DFT results

Q: What does AM05 give for ordered CoNiGe0.5Si0.5 [P4mm]?
A: The total magnetic moment per atom is 0.1 Bohr magnetons per atom.

Q: What does SCAN give for rutile chromium dioxide [P4_2/mnm] (remark: not the ground state)?
A: The total magnetic moment per atom is 0.0 Bohr magnetons per atom.
Measurements on it find a saturation moment per atom of 0.677 μB (extrapolated to 0 K).

Q: What does optB88-vdW give for FeTl3 [P4_2/mnm]?
A: The total magnetic moment per atom is 0.6 Bohr magnetons per atom.

Q: What does rVV10 give for MnGaGe [P4/nmm] (-1.2% biaxial strain parallel to (100))?
A: The total magnetic moment per atom is 0.6 Bohr magnetons per atom.
Experiment gives unstrained MnGaGe (Cu2Sb type, P4/nmm) a saturation moment per atom of 0.553 μB.

Q: What does DFT (r2SCAN) give for CoNi2In2 [P3m1]?
A: The total magnetic moment per atom is 0.5 Bohr magnetons per atom.

Task: estimate the PBEsol+SOC result for ordered Ba0.5Sr0.5FeS3 [Fm-3m].
Answer: total magnetic moment per atom 0.7 Bohr magnetons per atom

Q: What does hybrid DFT (HSE06) give for ScTi [P-3m1] (2 + 2 superlattice) (remark: doubtful)?
A: The total magnetic moment per atom is 0.3 Bohr magnetons per atom.

Task: estimate the DFT (PBEsol) result for TiCo2Pt [P4/mmm] (-2.25% biaxial strain in the (001) plane) (remark: doubtful: the cells may be in different spin or electronic states, so their differences needn't come from the stated change).
Answer: total magnetic moment per atom 0.0 Bohr magnetons per atom

Task: estimate the hybrid DFT (HSE06) result for Co2IrSi3 [P4/mmm] (in the Ru2IrSi3 lattice).
Answer: total magnetic moment per atom 0.5 Bohr magnetons per atom

Task: estimate the DFT-LDA result for Ba2OsBiO6 [R-3] ([1-100] axis strained uniaxially by -0.75%) (remark: not the ground state).
Answer: total magnetic moment per atom 0.3 Bohr magnetons per atom

Task: estimate the hybrid DFT (HSE06) result for YCrF6 [R-3] (-4.5% equibiaxial strain in (0001), other strain components zero).
Answer: total magnetic moment per atom 0.4 Bohr magnetons per atom

Q: What does DFT (PBEsol) give for ordered Sr0.5Ca0.5TiF5 [C2]?
A: The total magnetic moment per atom is 0.1 Bohr magnetons per atom.

Q: What does rMS-RPBEl give for VH4O2Br2 [C2/m] (remark: not the ground state)?
A: The total magnetic moment per atom is 0.3 Bohr magnetons per atom.

Task: estimate the hybrid DFT (HSE06) result for Mg5TiSn2 [C222].
Answer: total magnetic moment per atom 0.2 Bohr magnetons per atom

Task: estimate the hybrid DFT (HSE06) result for Ti6WO12 [R-3].
Answer: total magnetic moment per atom 0.3 Bohr magnetons per atom

Q: What does TM give for CaMnF6 [R-3] (-4.5% uniaxial strain along [0001], other dimensions held)?
A: The total magnetic moment per atom is 0.4 Bohr magnetons per atom.

Q: What does DFT (PBEsol) give for LaCo3Pd2 [Cmmm] ([010] axis strained uniaxially by -2%)?
A: The total magnetic moment per atom is 0.8 Bohr magnetons per atom.

Task: estimate the PBEsol+SOC result for Ni2Fe3 [Immm].
Answer: total magnetic moment per atom 1.7 Bohr magnetons per atom
Experimentally, Fe0.6Ni0.4 (alloy, Fm-3m) has a saturation moment per atom of 1.673 μB (5 K, SQUID magnetometry).

Q: What does PBEsol+SOC give for La2Co2PbSi [P4mm]?
A: The total magnetic moment per atom is 0.3 Bohr magnetons per atom.

Q: What does DFT-LDA give for MnFe2Si [Fm-3m] (+1.5% uniaxial strain along [001])?
A: The total magnetic moment per atom is 0.7 Bohr magnetons per atom.
In experiments on unstrained MnFe2Si (L2_1, Fm-3m), the saturation moment per atom is 0.583 μB.

Task: estimate the r²SCAN-L result for Ti3Rh [Fm-3m] (remark: not the ground state; doubtful: the cells may be in different spin or electronic states, so their differences needn't come from the stated change).
Answer: total magnetic moment per atom 0.7 Bohr magnetons per atom

Task: estimate the r²SCAN+rVV10 result for Zr3MnO [Pm-3m] ([110] axis strained uniaxially by -3%).
Answer: total magnetic moment per atom 0.5 Bohr magnetons per atom

Q: What does optB88-vdW give for Hf2TiAu9 [P-3m1]?
A: The total magnetic moment per atom is 0.2 Bohr magnetons per atom.

Task: estimate the vdW-DF-cx result for Ni2InF8 [C2/m] (in the Pd2InF8 lattice).
Answer: total magnetic moment per atom 0.3 Bohr magnetons per atom